SCAN+rVV10 gives Be8HfTa3 (space group Fmmm) a cell volume per atom of 11.6 Å³ per atom. rev-vdW-DF2 predicts that TaPtS2Se2 (space group Cm) has a cell volume per atom of 20.6 Å³ per atom. PET-MAD-S 1.6 (machine-learned potential) predicts that AuBi2S3F (space group P21/m) has a ΔHf of -0.65 eV per atom. When unstrained SiC (cubic, F-43m) is measured, the refractive index is 2.65 (at 589 nm). When unstrained SiC (zincblende, F-43m) is measured, the electronic permittivity is 6.48. When unstrained SiC (α (4H or 6H)) is measured, the size of the birefringence is 0.043 (single crystal, at 589 nm). AM05 gives 3C-SiC (space group F-43m) (ε_biax = +1% in the (111) plane) a lowest zone-center optical phonon frequency (negative if imaginary) of 769.0 cm^-1, a direction-averaged optical dielectric constant of 7.097, a static refractive index n(0) averaged over directions of 2.664 and a Δn (ne − no) of -0.017. PET-OMat-S (machine-learned potential) predicts that TiAl5TaFe2 (space group Cm) (remark: without LO-TO splitting) has a highest phonon wavenumber at q = 0 (without LO–TO splitting) of 372 cm^-1. DFT (PBEsol) gives KTaO3 (space group Pm-3m) (+1.5% shear strain between [110] and [001]) a strain energy per atom of 0.891 meV per atom and a tangential stress of 1.492 GPa. In the lab, C16H6S6 (C2/c) shows a = 33.689, b = 3.883, c = 11.105 Å (160 K, X-ray diffraction, on the paper's own axes). r²SCAN+D3(BJ) predicts that C16H6S6 (space group C2/c) (P = 3 GPa) has a lattice constant a of 32.89 Å, a lattice constant b of 3.606 Å, a c lattice constant of 10.58 Å, a mass density of 2.108 g/cm^3, an avg. NN distance rNN of 1.328 Å and a minimum first-shell distance around S of 1.716 Å. PET-OMat-S (machine-learned potential) predicts that Mo3Ru2Ni (space group P-6m2) has a B0 of 234 GPa.